- tetragonal Bi2Mg2Sr [I4/mmm], +2% biaxial strain in the (001) plane, other dimensions held: HSE06 lowest zone-center optical phonon frequency (negative if imaginary) 37.59 cm⁻¹
- orthorhombic InHg2AgTe2Se2 [Fmm2]: HSE06 mixing energy relative to AgHg2InSe4 and AgHg2InTe4 in the I-42m structure 11.71 meV per atom
- tetragonal PbAg2MgSe4 [I-42m]: r2SCAN ΔEf -0.49 eV per atom
- YAP (yttrium monoaluminate), +1.2% uniaxial strain along [100]: r2SCAN mean atomic volume 10.2 Å^3/atom; vs measured: unstrained YAlO3 (P63/mmc): volume = 12.34 Å³/atom (diffraction)
- tetragonal Pd2Mn3 [P4/mmm]: LDA (remark: not the ground state; doubtful) net spin moment 1.79 μB/atom
- orthorhombic Swarts reagent [Ama2]: rVV10 lowest zone-center optical phonon frequency (negative if imaginary) 65.47 cm⁻¹
- rhombohedral ordered Sn0.25Si0.75 [R-3m]: PBEsol lowest zone-center optical phonon frequency (negative if imaginary) 47.89 cm⁻¹
- LaCoAs [I41md]: SevenNet-l3i5 (machine-learned potential) lowest zone-center optical phonon frequency (negative if imaginary) 36.89 cm⁻¹
- cubic Ba4Te3O [Pm-3m]: r2SCAN mh* (harmonic average over directions) 1.380 m₀
- WMn2Pt [P4/mmm], +0.8% uniaxial strain along [110]: PBEsol net spin moment 0.47 μB/atom
- CdZn3Te4 [Amm2]: r2SCAN theoretical electronic band gap 1.43 eV
- PtS [P42/mmc], +0.75% shear strain between [110] and [001]: PET-MAD-S 1.6 (machine-learned potential) lowest zone-center optical phonon frequency (negative if imaginary) 106.8 cm⁻¹